Calculated properties

cubic LiPtInGa in F-43m
functional: PBEsol
density: 10.14 g/cm3
⟨d_NN⟩: 2.740 Å
a-axis lattice constant: 6.327 Å
⟨d_NN⟩ (In site, 8-fold coordination): 2.740 Å

α-pentatantalum trisilicide in I4/mcm
functional: PBE
density of states within about 0.4 eV of the Fermi energy: 0.375 states/eV per atom

rhombohedral Hg5S3Se2 in R3m
functional: Stillinger-Weber (force field)
Hill shear modulus: 21.84 GPa
polycrystalline Young's modulus (Hill): 58.55 GPa
polycrystalline Poisson's ratio ν (Hill average): 0.341
longitudinal wave velocity of the polycrystalline aggregate: 3.371 km/s
speed of sound (shear waves, polycrystal): 1.658 km/s
Θ_D (elastic): 186.4 K

orthorhombic NbMoN2 in Pmm2
functional: LDA
formation energy from the elements: -1.18 eV atom⁻¹

hexagonal Mn3HgOF6 in P6_3mc
functional: r²SCAN
largest single-site spin moment (m_max): 4.610 Bohr magnetons

Ti4V3MoN4 in Pmm2
functional: PET-MAD-S 1.6 (machine-learned potential)
lowest zone-center optical phonon frequency (negative if imaginary): 139.6 cm^-1

orthorhombic RuCoCuAl3 in Amm2
functional: PBE
longest Cu–neighbour distance in the first coordination sphere: 3.006 Å

monoclinic SnGe4Si7 in Cm, +1.5% strain applied along the [010] axis
functional: r²SCAN
conduction-band effective mass: 0.29 m_0

orthorhombic HgZn2SSe2 in Imm2
functional: MACE-MPA-0 (machine-learned potential)
formation energy from the elements: -0.54 eV atom⁻¹

TiMoN2 in P-3m1, on the lattice of ZrMoN2
functional: r²SCAN
remark: doubtful
density of states within about 0.2 eV of the Fermi energy: 0.307 states/eV per atom

KLaCo2O6 in P4/mmm
functional: PBEsol
V/N: 10.8 Å³/atom

PdTaNbS6, 2D sheet
functional: PBE
density of states within about 0.2 eV of the Fermi energy: 0.161 states/eV per atom

güggenite (MgCu2O3), biaxial ε_∥ = -3%, (001) plane
functional: CHGNet 0.3.0 (machine-learned potential)
ΔE vs. the undeformed cell: 10.39 meV per atom
average of the two in-plane principal stresses (tension taken as positive): -5.540 GPa

rhombohedral Ta2Nb2WP5 in R-3m
functional: PBEsol
calculated VBM–CBM gap: 0.00 eV

orthorhombic Pb2SnS2Te in Immm
functional: PBE
formation energy from the elements: -0.42 eV atom⁻¹

trigonal Hf2VCN2 in P3m1
functional: PBE
density: 11.29 g/cm3
⟨d_NN⟩: 2.181 Å
a-axis lattice constant: 3.174 Å
lattice parameter c: 7.552 Å
⟨d_NN⟩ (Hf site, 6-fold coordination): 2.249 Å

rhombohedral aluminum carbide, biaxial ε_∥ = +3%, (0001) plane
functional: SCAN
ΔE vs. the undeformed cell: 26.38 meV per atom
average of the two in-plane principal stresses (tension taken as positive): 11.85 GPa

tetragonal Rb2TaNbO6 in P4/mmm
functional: MACE-MPA-0 (machine-learned potential)
elastic stiffness constant C44: 102.2 GPa
polycrystalline Poisson's ratio ν (Hill average): 0.227
longitudinal wave velocity of the polycrystalline aggregate: 6.969 km/s
speed of sound (shear waves, polycrystal): 4.142 km/s
Θ_D (elastic): 571.3 K

GeO in P4/nmm
functional: r2SCAN+rVV10
a-axis lattice constant: 3.554 Å
lattice parameter c: 4.304 Å
density: 5.414 g/cm3
⟨d_NN⟩: 2.054 Å
minimum distance from Ge to its nearest neighbors: 2.054 Å
longest Ge–neighbour distance in the first coordination sphere: 2.054 Å

monoclinic Ge4STe3 in Pm, biaxial ε_∥ = +0.75%, (001) plane
functional: PBE
remark: doubtful: the k-points may have missed a band edge, or a crossing of bands
calculated minimum direct band gap: 0.481 eV

monoclinic TaCu in C2/m, biaxial ε_∥ = +2%, (010) plane
functional: PBE+rVV10L
density of states within about 0.2 eV of the Fermi energy: 0.748 states/eV per atom

orthorhombic CdMg4SSe4 in Imm2
functional: PBEsol
hole conductivity effective mass (directional harmonic mean): 0.475 m_0

hexagonal LaTiGa4 in P6/mmm
functional: r²SCAN
remark: doubtful: it includes the strain energy of another functional's geometry
formation energy from the elements: -0.50 eV atom⁻¹

cubic rhodium triantimonide in Im-3
functional: PET-MAD-S 1.6 (machine-learned potential)
V/N: 25.2 Å³/atom
experiment: volume 24.59 Å³/atom (diffraction)

tetragonal BaTiO3 in P4mm, -1% uniaxial strain along [001]
functional: vdW-DF-C09
V/N: 12.7 Å³/atom
experiment: unstrained BaTiO3 (P4mm): volume 12.81 Å³/atom (298 K, diffraction)

germanium selenide, 2D sheet, under an in-plane biaxial strain of +3%
functional: LDA
ΔE vs. the undeformed cell: 14.64 meV per atom
mean in-plane stress (σ_xx + σ_yy)/2 (negative in compression): 1.846 N/m

monoclinic Sn2Ge2SSe3 in Pm
functional: LDA (VWN)
calculated VBM–CBM gap: 0.53 eV

beta-silicon nitride in P6_3/m, (10-10) plane strained biaxially by +2%, remaining dimensions unchanged
functional: PBEsol
hole conductivity effective mass (directional harmonic mean): 1.006 m_0
average of the two in-plane principal stresses (tension taken as positive): 10.82 GPa

monoclinic Ti4Ni4GeSi3 in Pm, +4.5% shear deformation between [010] and [001]
functional: LDA
calculated VBM–CBM gap: 0.00 eV

cubic PdRu3 in Pm-3m
functional: r²SCAN
formation energy from the elements: 0.25 eV atom⁻¹

AgO4I in I-42m
functional: PBE+D3(BJ)
remark: doubtful
elastic stiffness constant C44: 8.54 GPa
polycrystalline Poisson's ratio ν (Hill average): 0.382

In3AlO6 in R3, +0.5% biaxial strain in the (11-20) plane
functional: r²SCAN
lattice parameter c: 14.15 Å
density: 6.674 g/cm3
⟨d_NN⟩: 1.996 Å
minimum distance from In to its nearest neighbors: 2.107 Å
longest In–neighbour distance in the first coordination sphere: 2.290 Å
out-of-plane strain ε_⊥ for the (11-20) orientation: -0.399 %